Compound & Space group & expt. & Functional & Remark & Volume [Å³/atom] \\
\hline
InGaAl6As6BiSb & Cm, #8 & - & r2SCAN meta-GGA & - & 25 \\
orthorhombic LiGe$_2$As$_3$ & #44 & - & HSE06 hybrid DFT & - & 23 \\
monoclinic AlYO$_3$ & #12 & AlYO3 (P63/mmc): volume 12.34 Å³/atom (diffraction) & HSE06 hybrid DFT & - & 12 \\
tetragonal Y$_3$ZnGa$_2$ & #123 & - & r2SCAN meta-GGA & - & 23 \\
orthorhombic Ru$_5$CoAl$_6$ & #65 & - & r2SCAN meta-GGA & - & 13 \\
orthorhombic Pd$_2$AuCu$_4$ & #63 & - & r2SCAN meta-GGA & - & 13 \\
monoclinic SnSi$_2$Ge$_6$C & #8 & - & r2SCAN meta-GGA & - & 21 \\
orthorhombic Ru$_2$CuAl$_3$ & #65 & - & MACE-MPA-0 (machine-learned potential) & - & 13 \\
anatase titanium(IV) oxide & - & volume 11.17 Å³/atom (diffraction) & CHGNet 0.3.0 (machine-learned potential) & - & 12 \\
Mn2Fe3Al4 & P-3m1 & - & PET-OMat-S (machine-learned potential) & - & 13 \\
orthorhombic Pt$_3$Sb$_2$ & #72 & - & PET-OMAD-S (machine-learned potential) & - & 19 \\
tetragonal Sc$_4$Zr$_2$Al$_2$SiC & #139 & - & DFT-LDA & - & 20 \\
monoclinic Sr$_2$SnSbP & #8 & - & HSE06 hybrid DFT & - & 31 \\
triclinic LiCN$_4$H$_2$O & #2 & - & r²SCAN+D4 & - & 10 \\
monoclinic FrSeO$_2$F & #11 & - & PET-MAD-S 1.6 (machine-learned potential) & doubtful: it relaxed to a cell whose proportions differ from the given one's by over 8% & 24 \\
cubic K$_2$LaO$_6$At & #225 & - & DFT (PBEsol) & - & 16 \\
hexagonal Nb$_4$Co$_3$ & #191 & - & DFT (PBEsol) & - & 14 \\
tetragonal BaMg$_2$Sn$_2$ & #129 & - & r2SCAN meta-GGA & - & 29 \\
orthorhombic Ba$_5$Se$_2$S$_2$Te & #71 & - & HSE06 hybrid DFT & - & 36 \\
orthorhombic Ag$_2$In$_4$AsPTe$_4$ & #21 & - & PET-OMAD-S (machine-learned potential) & - & 31 \\
Sc3RuGa2Al2Zn & Amm2 & - & HSE06 hybrid DFT & - & 18 \\
ScNiSn & P-62m & ScNiSn (Pnma): volume 18.03 Å³/atom (diffraction) & r²SCAN+rVV10 & - & 17 \\
monoclinic copper(II) tetracyanidoborate & #12 & - & HSE06+D3 & - & 15 \\
orthorhombic La$_2$Au$_4$Zn$_2$AlGa & #21 & - & r²SCAN+SOC & - & 21 \\
monoclinic BaCF & #12 & - & r2SCAN meta-GGA & - & 22 \\
tetragonal Ba$_2$Ga$_3$Al$_4$Ge & #115 & - & r²SCAN+D3(BJ) & - & 22 \\
Ag5Te2Se & C2/c & - & PET-OMAD-S (machine-learned potential) & - & 25 \\
monoclinic WV$_2$MoSe$_8$ & #8 & - & rev-vdW-DF2 & - & 20 \\
rhombohedral Ag$_7$Cu$_2$ & #148 & - & PET-OMat-S (machine-learned potential) & - & 17 \\
tetragonal RhCu$_8$ & #139 & - & r2SCAN meta-GGA & - & 12 \\
rock-salt ScS & Fm-3m & volume 17.23 Å³/atom (diffraction) & DFT (PBEsol) & - & 17 \\
trigonal Ge$_2$Bi$_2$Se$_5$ & #164 & - & DFT-LDA & - & 25 \\